First-principles data

Formula, Symmetry, Theory, R2SCAN gap with the coupling [eV], experimental value
Rb2SbBr5, I4mm, r2SCAN + spin-orbit coupling, 2.81, -
Ba₃N₂O₅Pa₂, "I4/mmm, no. 139", r2SCAN + spin-orbit coupling, 2.17, -
CaO₇Si₂Ti, "C2, no. 5", r2SCAN + spin-orbit coupling, 3.52, -
Cl₄InY, "C2/c, no. 15", r2SCAN + spin-orbit coupling, 3.51, -
Br₆ScSrTl, "P3̄1c, no. 163", r2SCAN + spin-orbit coupling, 2.90, -
MgSO4, Pnma, r2SCAN + spin-orbit coupling, 6.64, -
C₇H₁₁N₃O₃, "P1̄, no. 2", r2SCAN + spin-orbit coupling, 2.71, -
Br₂I₄ThTl₂, "C2/m, no. 12", r2SCAN + spin-orbit coupling, 2.76, -
delafossite AgInO2, R-3m, r2SCAN + spin-orbit coupling, 0.72, optical gap 1.9 eV (optical onset)
CuLaSe₃Sr, "Cmcm, no. 63", r2SCAN + spin-orbit coupling, 1.48, -
Ag₂MgO₄, "I4₁/a, no. 88", r2SCAN + spin-orbit coupling, 1.34, -
C₁₁H₁₁N₃O₂, "Cc, no. 9", r2SCAN + spin-orbit coupling, 3.19, -
Br₄LiTlZn, "P2₁/m, no. 11", r2SCAN + spin-orbit coupling, 3.72, -
C36H24N6O8S4Zn2, P-1, r2SCAN + spin-orbit coupling, 3.08, -
TlGa(SeO4)2, C2/m, r2SCAN + spin-orbit coupling, 3.67, -
BaTe2, I4/mcm, r2SCAN + spin-orbit coupling, 0.70, -
Mg₂O₁₀P₂U, "C2/m, no. 12", r2SCAN + spin-orbit coupling, 2.02, -
Rh2O3, Pbca, r2SCAN + spin-orbit coupling, 0.94, band gap 1.2 eV (III)
CsRb2TaPo4, I-42m, r2SCAN + spin-orbit coupling, 0.92, -
Cs₄O₄Sn, "P2₁/c, no. 14", r2SCAN + spin-orbit coupling, 3.26, -
C6H4F8N2P4, P-1, r2SCAN + spin-orbit coupling, 4.35, -
BaBiBS4, P21/m, r2SCAN + spin-orbit coupling, 1.70, BaBiBS4 (C2/m): band gap 2.34 eV (experimental value quoted from Geng et al.)
IO₆Rb₅, "C2/m, no. 12", r2SCAN + spin-orbit coupling, 2.16, -
LaMo₄O₁₆Rb₅, "P2/m, no. 10", r2SCAN + spin-orbit coupling, 4.34, -